Simulation summary

| Compound | Space group | Case | Theory | Remark | Result | experiment |
|---|---|---|---|---|---|---|
| Zr3CN2 | P-3m1 | - | r2SCAN meta-GGA | - | plasma frequency ωp 7.1 eV; Fermi-surface rms of the electron group velocity 0.91 ×10⁶ m/s; logarithmic moment ωln of the Eliashberg function 34 meV; α²F(ω)/ω-weighted RMS phonon energy 43 meV; Eliashberg function moment 2∫ω α²F(ω) dω 1200 meV²; λ-weighted median phonon energy 29 meV | - |
| Bi2InS4F | C2/m, no. 12 | conduction-band electrons | HSE06 + SOC | - | maximum PF/τ at 300 K 7.5 ×10¹⁰ W/(m K² s); maximum PF/τ at 600 K 18 ×10¹⁰ W/(m K² s); maximum PF/τ at 900 K 32 ×10¹⁰ W/(m K² s) | - |
| cobalt manganese aluminum oxide (CoMnAlO4) | P4122, no. 91 | - | r2SCAN+U | - | rms atomic displacement of cobalt per Cartesian direction at 0 K 0.039 Å; rms atomic displacement of manganese per Cartesian direction at 0 K 0.037 Å; rms atomic displacement of aluminum per Cartesian direction at 0 K 0.043 Å; rms atomic displacement of oxygen per Cartesian direction at 0 K 0.051 Å | - |
| β-YF3-type SmF3 | - | at 300 kelvin | r2SCAN meta-GGA | - | ω at 50% κph accumulation (100 nm grains) 80 cm^-1; ω at 90% κph accumulation (100 nm grains) 203 cm^-1 | - |
| anosovite-type Ta3N5 | - | - | r2SCAN meta-GGA | - | mean linear thermal expansivity at 100 K 1.9 ppm/°C; mean linear thermal expansivity at 200 K 3.2 ppm/°C; mean linear thermal expansivity at 300 K 4.1 ppm/°C; mean linear thermal expansivity at 400 K 4.6 ppm/°C; mean linear thermal expansivity at 500 K 4.9 ppm/°C; mean linear thermal expansivity at 700 K 5.3 ppm/°C | - |
| strontium magnesium hydride (Sr2MgH6) | P-3m1, no. 164 | conduction-band electrons | HSE06 + SOC | - | thermopower S with 1e+18 carriers/cm³ at 300 K -544 uV/K; thermopower S with 1e+19 carriers/cm³ at 300 K -348 uV/K; thermopower S with 1e+20 carriers/cm³ at 300 K -163 uV/K; thermopower S with 1e+21 carriers/cm³ at 300 K -46 uV/K | - |
| SrB2C2 | I4/mcm | at 600 K | r2SCAN meta-GGA | - | ω at 50% κph accumulation (100 nm grains) 340 cm^-1; ω at 90% κph accumulation (100 nm grains) 729 cm^-1 | - |
| filled skutterudite ThRu4P12 | - | - | r2SCAN + SOC | The undoped crystal's own electrons and holes change the coefficient by 10 μV/K or more up to 10¹⁸ per cm³ at 300 K, up to 10¹⁹ at 600 K and up to 10²⁰ at 900 K, and the second set's often at heavier doping and lower temperature too. Those values hang on the gap, and on giving electrons and holes the same relaxation time. r2SCAN usually makes a gap too narrow. HSE06 gives these bands a gap of 0.37 eV | 300 K intrinsic carrier concentration 6.1e+17 cm⁻³; 600 K intrinsic carrier concentration 1.2e+19 cm⁻³; 900 K intrinsic carrier concentration 3.7e+19 cm⁻³ | - |
| gold aluminum telluride (AuAl5Te8) | P-42m, no. 111 | - | r2SCAN+rVV10 | - | root mean square atomic displacement (Au, ∥ c, 298 K) 0.200 Å; u_rms of Au perpendicular to c at 298 K 0.180 Å; root mean square atomic displacement (Al, ∥ c, 298 K) 0.117 Å; u_rms of Al perpendicular to c at 298 K 0.113 Å; root mean square atomic displacement (Te, ∥ c, 298 K) 0.111 Å; u_rms of Te perpendicular to c at 298 K 0.117 Å | - |
| Te2SO7 | Pmn21 | holes | r2SCAN + SOC | - | maximum PF/τ at 300 K 9.8 ×10¹⁰ W/(m K² s); maximum PF/τ at 600 K 19 ×10¹⁰ W/(m K² s); maximum PF/τ at 900 K 24 ×10¹⁰ W/(m K² s) | - |
| Zr2InC MAX phase | - | - | r2SCAN + SOC | The undoped crystal's own electrons and holes change the coefficient by 10 μV/K or more up to 10²¹ per cm³ at 300 K, up to 10²¹ at 600 K and up to 10²¹ at 900 K, and the second set's often at heavier doping and lower temperature too. Those values hang on the overlap, and on giving electrons and holes the same relaxation time. r2SCAN can close a real gap. HSE06 gives these bands no gap | intrinsic σ/τ at 300 K 290 ×10¹⁸ per Ω m s; intrinsic σ/τ at 600 K 300 ×10¹⁸ per Ω m s; intrinsic σ/τ at 900 K 300 ×10¹⁸ per Ω m s | - |
| NiAlS2 | I212121 | at 600 K | r2SCAN meta-GGA | - | cubic anharmonic force as a percentage of the harmonic force at classical thermal displacements 28; Γ_4ph as a percentage of Γ_total for heat-carrying phonons 18; coherences' conductivity κC as a percentage of total lattice thermal conductivity 11 | - |
| Hg3SeS2 | Cmc21 | - | r2SCAN + SOC | The undoped crystal's own electrons and holes change the coefficient by 10 μV/K or more up to 10¹⁹ per cm³ at 300 K, up to 10²⁰ at 600 K and up to 10²⁰ at 900 K, and the second set's often at heavier doping and lower temperature too. Those values, of which some even have their sign reversed, hang on the gap, and on giving electrons and holes the same relaxation time. r2SCAN can close a real gap. HSE06 gives these bands a gap of 0.23 eV | intrinsic electrical conductivity in the c direction divided by the relaxation time at 300 K 0.67 ×10¹⁸ per Ω m s; intrinsic electrical conductivity in the c direction divided by the relaxation time at 600 K 1.8 ×10¹⁸ per Ω m s; intrinsic electrical conductivity in the c direction divided by the relaxation time at 900 K 3.4 ×10¹⁸ per Ω m s | - |
| Cu2NiSiS4 | Fmm2, no. 42 | at 600 kelvin | r2SCAN meta-GGA | - | ω at 50% κph accumulation (100 nm grains) 55 cm^-1; ω at 90% κph accumulation (100 nm grains) 107 cm^-1 | - |
| Sr2InSbS5 | Cmc21, no. 36 | - | r2SCAN and r2SCAN+rVV10 | has imaginary modes | high-frequency dielectric constant ε∞ 6.73; refractive index (RI) 2.59; birefringence δ 0.291; reflectance in the transparent region below the gap 0.197; αel 34.6 Å³ per formula unit; frequency of the highest polar LO mode 362 cm^-1 | - |
| calcium ruthenium oxide (CaRuO4) | Pbcn, no. 60 | - | r2SCAN meta-GGA | - | rms vibrational amplitude of O in the a direction at 298 K 0.112 Å; RMS atomic displacement (O, b axis, 298 K) 0.110 Å; root mean square atomic displacement (O, ∥ c, 298 K) 0.111 Å | - |
| ScI3 | R-3 | holes | r2SCAN + SOC | - | thermopower S with 1e+18 carriers/cm³ at 900 K 684 uV/K; thermopower S with 1e+19 carriers/cm³ at 900 K 486 uV/K; thermopower S with 1e+20 carriers/cm³ at 900 K 290 uV/K; thermopower S with 1e+21 carriers/cm³ at 900 K 108 uV/K | - |
| mercury beryllium sulfide (HgBeS2) | Pna21, no. 33 | - | r2SCAN meta-GGA | - | calculated E_gap 1.97 eV | - |
| SrNiSi2O6 | C2/c, no. 15 | - | r2SCAN+U and HSE06 | - | static dielectric constant 9.7 | - |
| lautite (CuAsS) | Pnma | - | r2SCAN + SOC | The undoped crystal's own electrons and holes change the coefficient by 10 μV/K or more up to 10¹⁹ per cm³ at 300 K, up to 10²⁰ at 600 K and up to 10²⁰ at 900 K, and the second set's often at heavier doping and lower temperature too. Those values, of which some even have their sign reversed, hang on the overlap, and on giving electrons and holes the same relaxation time. r2SCAN can close a real gap. HSE06 gives these bands a gap of 0.57 eV | Seebeck coefficient at zero doping and 300 K with 1/τ(E) ∝ DOS(E) 4 uV/K; Seebeck coefficient at zero doping and 600 K with 1/τ(E) ∝ DOS(E) 2 uV/K; Seebeck coefficient at zero doping and 900 K with 1/τ(E) ∝ DOS(E) -14 uV/K | - |
| copper chromium selenide (CuCrSe2) | R3m, no. 160 | - | r2SCAN meta-GGA | - | phonon band centre 162 cm^-1; Debye characteristic temperature from the first moment of the phonon spectrum 310 K; maximum phonon gap width Δω_max 0 cm^-1; zero-point energy (ZPE) 30.1 meV/atom; isochoric specific heat capacity (298 K) 0.344 J/(g K) | Debye temperature = 198 K (polycrystal, from elastic constants, from pulse-echo speeds of sound at room temperature) |
| Na3MoO3F3 | R3, no. 146 | conduction-band electrons | r2SCAN + SOC | - | maximum PF/τ at 300 K 5.9 ×10¹⁰ W/(m K² s); maximum PF/τ at 600 K 8.4 ×10¹⁰ W/(m K² s); maximum PF/τ at 900 K 7.9 ×10¹⁰ W/(m K² s) | - |
| BiMg2O4 | Fd-3m | - | r2SCAN meta-GGA | - | magnetic moment 0.00 μB/atom | - |
| cesium lithium bromide (CsLiBr2) | P4/nmm, no. 129 | conduction-band electrons | r2SCAN + SOC | - | thermopower S with 1e+18 carriers/cm³ at 300 K -364 uV/K; thermopower S with 1e+19 carriers/cm³ at 300 K -177 uV/K; thermopower S with 1e+20 carriers/cm³ at 300 K -51 uV/K | - |